Formula  Space group  System  Method  Remark  Result  measured
GaNiV  P6₃/mmc  -  PBEsol  without LO-TO splitting  top optical phonon 287 cm-1  -
AuBiOSe  P21  Te substituting for Se (site 1 of 2), 1 in 8  HSE06  -  theoretical widest gap near the Fermi level 1.278 eV; theoretical gap between filled and empty levels 1.278 eV  -
Zr₈N₃O₂  C2/m  -  WC  -  density of states within about 0.4 eV of the Fermi level 0.528 states/eV per atom  -
Cu2CdSnS2Se2  Fmm2  Te substituting for Se, 1 in 8  HSE06  doubtful  theoretical widest gap near the Fermi level 0.838 eV  -
Mg2ScPd3  P4/mmm  neutral H interstitial, 24-atom cell, from the pure elements  MS-B86bl  doubtful: it includes the strain energy of another functional's geometry  defect formation energy 0.02 eV  -
BaAu2Ga2  I4/mmm  neutral Ga vacancy, 25-atom cell, from the pure elements  HSE06  doubtful: it includes the strain energy of another functional's geometry  defect formation energy 0.84 eV  -
Ag₂SrS₂  I4/mmm  -  PBEsol  doubtful: it relaxed to a cell whose proportions differ from the given one's by over 8%  volume 20.5 Å³/atom  -
NbCo3Al2  P4/mmm  Ge substituting for Al, 1 in 8  HSE06  doubtful: it includes the strain energy of another functional's geometry  substitution energy 0.54 eV  -
Pd3AuCu  C2/c  (001) surface, 6.7 Å film  LDA (VWN)  -  theoretical band gap 0.00 eV  -
Cu₂MgSiS₂Se₂  Fmm2  (110)-oriented surface, film 5.5 angstroms in thickness  N12-SX  -  electron affinity 3.73 eV  -
AgCaP  P-62m  -  PBEsol  -  highest zone-centre vibration of the computed cell 273.1 cm⁻¹  -
Ni₂Pt₂CoMn  P2/m  (001)-oriented surface, film 12.7 angstroms in thickness  r2SCAN+rVV10  -  density of states within about 0.2 eV of the Fermi level 0.593 states/eV per atom; spin polarisation near the Fermi level -40.59 %; largest spin moment on one atom 3.808 μB  -
CuAu-ordered CuInS2  P-4m2  Na substituting for In, 1 in 8  HSE06  -  theoretical widest gap near the Fermi level 1.299 eV; theoretical gap between filled and empty levels 0.000 eV  undoped CuInS2 (chalcopyrite): band gap 1.5 eV (direct, rounded value)
PtRhMo  I4mm  (110)-oriented surface, film 5.8 angstroms in thickness  BEEF-vdW  doubtful: it includes the strain energy of another functional's geometry  surface energy 2.50 J/m2  -
NbTi₂C  C2/m  (110)-oriented surface, film 10.3 angstroms in thickness  PET-OMat-S (machine-learned potential)  -  surface energy 1.88 J/m2  -
Y₂TeSe  P4mm  (110)-oriented surface, film 11.6 angstroms in thickness  r2SCAN  -  density of states within about 0.2 eV of the Fermi level 0.551 states/eV per atom  -
CoIr₂Mo  Cmcm  point defect Rh_{Co}, on 1 of 8 sublattice sites  PET-OMat-S (machine-learned potential)  -  substitution energy -0.21 eV  -
Ga₃InN₂As₂  R3m  point defect O_{N} (next to 4 Ga), O doping level: 25%  r2SCAN+D3(BJ)-ATM  doubtful  net spin moment of the cell 0.240 μB; largest spin moment on one atom 0.061 μB  -
TiTaNbIr  F-43m  neutral Ta vacancy, 32-atom cell, from the pure elements  HSE06  doubtful: it includes the strain energy of another functional's geometry  defect formation energy 3.32 eV  -
TeSO₄  Ima2  -  r2SCAN+D3(BJ)  doubtful: it includes the strain energy of another functional's geometry  energy of formation -1.11 eV/atom  -
NiRh₄Ir₄  I4/mmm  -  r2SCAN  -  density of states within about 0.2 eV of the Fermi level 1.205 states/eV per atom  -
Hf₄S₃Se₃Te₂  P1  neutral point defect Te_{Se} (site 2 of 3), 24-atom cell, chemical potentials of the pure elements  HSE06+D3(BJ)  doubtful: it includes the strain energy of another functional's geometry  defect formation energy 0.84 eV  -
SnLa₃O₃  C2/m  -  PBEsol  doubtful: the average over energy may be far from the value at the Fermi level itself, and can even change the other way  density of states within about 0.4 eV of the Fermi level 0.232 states/eV per atom  -
CaMg2Cu4  I4/mmm  (100) surface, 9.9 Å film  SG4  doubtful  density of states within about 0.2 eV of the Fermi level 0.446 states/eV per atom  -
Rh₂MnSc  Fm-3m  (110)-oriented surface, film 4.4 angstroms in thickness  r2SCAN  -  work function 4.11 eV  -
Ga₂ScLa  P4/mmm  -  HISS  -  elastic constant C33 125.6 GPa; elastic constant C44 60.11 GPa; Poisson's ratio (Hill average) 0.261  -
ZrPdAs₂  P4/nmm  (100)-oriented surface, film 13.5 angstroms in thickness  r2SCAN  -  density of states within about 0.2 eV of the Fermi level 0.544 states/eV per atom  -
PdCs₂H₂  Pnnm  neutral point defect V_{H}, simulation box of 30 atoms  mBEEF  doubtful: the result may have an error that comes from the set-up or the analysis  largest spin moment on one atom 0.185 μB  -
silver aluminum sulfide  P3m1  point defect Cr_{Ag}, on 1 of 9 sublattice sites  HSE06  -  theoretical widest gap near the Fermi level 1.840 eV; theoretical gap between filled and empty levels 1.840 eV; net spin moment of the cell 5 μB; largest spin moment on one atom 4.154 μB  undoped AgAlS2 (I-42d): band gap 3.13 eV (single crystal, room-temperature gap)
CrMo₂W₂C₅  Amm2  point defect B_{C} (site 4 of 5), on 1 of 25 sublattice sites  r2SCAN  -  density of states within about 0.4 eV of the Fermi level 0.244 states/eV per atom  -
Zn₇CdTe₈  P3m1  -  LDA  -  theoretical widest gap near the Fermi level 0.851 eV; theoretical gap between filled and empty levels 0.851 eV  -
Ga₂In₃N₅  I-4m2  point defect P_{N} (next to 4 Ga), on 1 of 25 sublattice sites  HSE06  -  theoretical widest gap near the Fermi level 1.013 eV; theoretical gap between filled and empty levels 1.013 eV  -